Computed values

We ran TPSS on cubic CsCdCl3 [Pm-3m, #221] and found that its atomic volume is 30 Å³/atom. As measured, it has a volume of 28.12 Å³/atom (diffraction). When the (001) MnP-type NiGe surface (8.6 Å film) is calculated with revPBE, the calculated bandgap is 0.0 eV. When a (110) slab of LuReNiAl intermetallic [F-43m, #216] (4.4 Å film) is calculated with MACE-MPA-0 (machine-learned potential), the surface energy is 1.0 J m⁻². We ran PET-OMat-S+D3(BJ) (machine-learned potential) on a 2D form of Bi4SSe5 [Pm, #6] (1 layer) and found that its cleavage energy Ecl is 0.4 J m⁻². We ran GGA-PBEsol on neutral Al_Sc in Sc2AlN3 (scandium aluminum nitride) [P-3m1, #164] (24-atom cell, from the pure elements) and found that its formation energy E_f is 1.9 eV. When CaCd2C3N6 [C2/m, #12] is calculated with rev-vdW-DF2, the formation energy is -0.3 eV/atom. We ran SCAN on the (10-10) delafossite CuInO2 surface (3.8 Å film) (remark: doubtful: it includes the strain energy of another functional's geometry) and found that its surface energy is 1.5 J m⁻². When the (100) surface of orthorhombic MgGeN2 [Pna21] (5.5 Å film) is calculated with GGA-PBE (remark: doubtful: it includes the strain energy of another functional's geometry), the surface energy is 1.5 J m⁻². When a neutral Zn vacancy in Cu3Zn [P-6m2] (36-atom cell) is calculated with optB88-vdW, the near-Fermi-level density of states (DOS, window half-width ≈ 0.4 eV) is 0.288 states/eV per atom. We ran PET-OMat-S (machine-learned potential) on PtNiGeSi [P21/m, #11] and found that its formation energy is -0.5 eV/atom. When a neutral Rh-on-Cu antisite (3-fold site) in CuRh2N2Cl2 [R3m] (28-atom cell, from the pure elements) is calculated with GGA-PBE (remark: doubtful: it includes the strain energy of another functional's geometry), the formation energy E_f is 0.4 eV. When neutral Mg_In (next to 10 In and 2 Mg) in MgIn5 intermetallic [P-62m, #189] (36-atom cell) is calculated with r²SCAN, the near-Fermi-level density of states (DOS, window half-width ≈ 0.4 eV) is 0.450 states/eV per atom.